Calculated properties

* AlSiO3 in #162, biaxially strained by +1.5% in the (0001) plane: DFT-r2SCAN atomic volume 11.0 Å^3/atom
* RuNiPtIn in F-43m: MACE-MPA-0 (machine-learned potential) atomic volume 15.2 Å^3/atom
* Y2BiS in #227: DFT-r2SCAN atomic volume 26.0 Å^3/atom
* K2SrTa2O7 in I4/mmm, -3% uniaxial strain along [110]: PET-MAD-S 1.6 (machine-learned potential) atomic volume 14.2 Å^3/atom; vs experiment: unstrained K2SrTa2O7 (I4/mmm): volume 14.42 Å³/atom (diffraction)
* MoAl5 in #167: EAM (force field) (remark: doubtful: it relaxed to a cell whose proportions differ from the given one's by over 8%) atomic volume 17.0 Å^3/atom; vs experiment: volume 15.47 Å³/atom (diffraction)
* rock salt NpN: OFR2 atomic volume 14.0 Å^3/atom
* PuSe2 in #129, biaxially strained by +1% in the (001) plane: DFT-PBEsol atomic volume 22.2 Å^3/atom
* C7H7NO2S4 in P21/c: rVV10 atomic volume 12.0 Å^3/atom; vs experiment: volume 11.97 Å³/atom (100 K, diffraction)
* Hf4Fe3Pt in #123: MACE-MPA-0 (machine-learned potential) atomic volume 16.2 Å^3/atom
* HfNbZn6 in #123: DFT-PBEsol atomic volume 15.1 Å^3/atom
* V2CoNi3 in #123: DFT-PBEsol atomic volume 11.1 Å^3/atom
* CdSnSeTe in #156: r2SCAN+rVV10 atomic volume 32.3 Å^3/atom